Simulation summary

| compound | space group | system | functional | remark | atomic volume [Å^3/atom] | observed |
|---|---|---|---|---|---|---|
| TiMo3CN3 | P3m1 | - | r2SCAN meta-GGA | - | 10.0 | - |
| TiSi<sub>2</sub>C<sub>3</sub> | P3m1, #156 | - | PET-OMat-S (machine-learned potential) | - | 11.4 | - |
| ordered Rb<sub>0.75</sub>K<sub>0.25</sub>I<sub>2</sub> | Cm, #8 | - | vdW-DF3-opt2 | - | 48.1 | - |
| L12 Ni3Co | Pm-3m | +0.8% biaxial strain in the (001) plane | r2SCAN+rVV10 | doubtful: the cells may be in different spin or electronic states, so their differences needn't come from the stated change | 10.5 | - |
| CuGePSe | R3m, #160 | - | r2SCAN+SOC | - | 20.3 | - |
| BaPb2S3 | P-3m1 | - | PET-OMat-S (machine-learned potential) | - | 29.2 | - |
| GaHf<sub>2</sub>Sb<sub>3</sub> | P-4m2, #115 | - | r2SCAN meta-GGA | - | 22.1 | - |
| Ag<sub>2</sub>Te | P2<sub>1</sub>2<sub>1</sub>2<sub>1</sub>, #19 | - | PET-OMAD-S (machine-learned potential) | - | 22.1 | Ag2Te (P21/c): volume = 22.56 Å³/atom (297 K, diffraction) |